Calculated properties

We ran DFT-PBEsol on SrTiP₂O₈ [No. 164] and found that its electron effective mass is 1.01 mₑ.

We ran PET-OMAD-S (machine-learned potential) on Nb₃Ir₂ [No. 123] and found that its min. optical phonon freq. at Γ (imag. as negative) is 34.43 cm⁻¹.

We ran r2SCAN+D3(BJ) on CS₂ [No. 64] (pressure: 2 GPa) and found that its min. optical phonon freq. at Γ (imag. as negative) is 60.18 cm⁻¹.

We ran DFT (r2SCAN) on MgPt₄PdSb [No. 123] (biaxially strained by -1.5% in the (001) plane) and found that its cell volume per atom is 17 A^3/atom.

We ran DFT-PBEsol on Sc₆YGaN₈ [No. 5] and found that its heat of formation is -1.8 eV per atom.

When TaWMo₄CoIr [No. 25] is calculated with MACE-MPA-0 (machine-learned potential), the GH is 84.44 GPa, the E_VRH is 228.9 GPa, the Poisson's ratio from the Hill-averaged bulk and shear moduli is 0.355, the longitudinal wave velocity of the polycrystalline aggregate is 5.268 km s⁻¹, the aggregate shear-wave velocity VS is 2.495 km s⁻¹ and the θD from elastic constants is 336.7 K.

We ran HSE06+D3 on BiNSe₂F₆ [No. 65] (remark: doubtful: two programs disagree under rev-vdW-DF2) and found that its calculated E_gap is 1.8 eV.

We ran DFT-PBEsol on Ir₃Al [No. 140] (biaxially strained by +2% in the (001) plane) and found that its cell volume per atom is 14 A^3/atom.

We ran hybrid DFT (HSE06) on Mg₃Y₄Sn [No. 166] (ε = -2.4% along [112̄0], all other strain components zero) and found that its density of electronic states g(E) within roughly 0.2 eV on either side of the Fermi level is 0.511 states/eV per atom.

We ran TASK on In₅P₂As₂Sb [No. 5] and found that its reciprocal of the direction-averaged inverse hole effective mass is 0.134 mₑ.

When MnTe₅ [No. 65] is calculated with DFT (r2SCAN) (remark: not the ground state), the magnetic moment per atom is 0.7 μB/atom.

We ran DFT (r2SCAN) on SnGe₂C [No. 156] and found that its density of electronic states g(E) within roughly 0.2 eV on either side of the Fermi level is 0.301 states/eV per atom.

We ran DFT (r2SCAN) on orthorhombic GeSe (ε = +1.5% along [010], all other strain components zero) and found that its electron effective mass is 0.26 mₑ.

We ran hybrid DFT (HSE06) on Mg₂Sc₃GaO₈ [No. 166] (remark: doubtful: it includes the strain energy of another functional's geometry) and found that its heat of formation is -3.2 eV per atom.

We ran HSE06+D3(BJ) on α-N [No. 205] (-2.4% strain applied along the [110] axis) (remark: doubtful) and found that its reciprocal of the direction-averaged inverse hole effective mass is 7.639 mₑ.

We ran r2SCAN+D3(BJ) on C₃₀H₁₂O₄ [No. 2] (pressure: 8 GPa) and found that its cell volume per atom is 8 A^3/atom. In experiments on C30H12O4 (P-1) at ambient pressure, the volume is 9.88 Å³/atom (298 K, diffraction).